{"compound": "CsCl-type InRh", "space_group": "Pm-3m, cubic", "method": "SCAN", "V/N [Å³/atom]": 16.4, "measured": "volume 16.32 Å³/atom (diffraction)"}
{"compound": "Ti2PbBaO6", "space_group": "Amm2, orthorhombic", "system": "(001) biaxial strain, ε = -0.75%", "method": "DFT-PBEsol", "V/N [Å³/atom]": 12.5}